Calculated properties

MgZnO2 (Cm) by r²SCAN => calculated least direct gap 2.50 eV; vs experiment: MgZnO2 (alloy, P63mc): band gap 4.5 eV (film)
Cr3Si-type PtTi3(110) surface by r²SCAN => work function 3.8 eV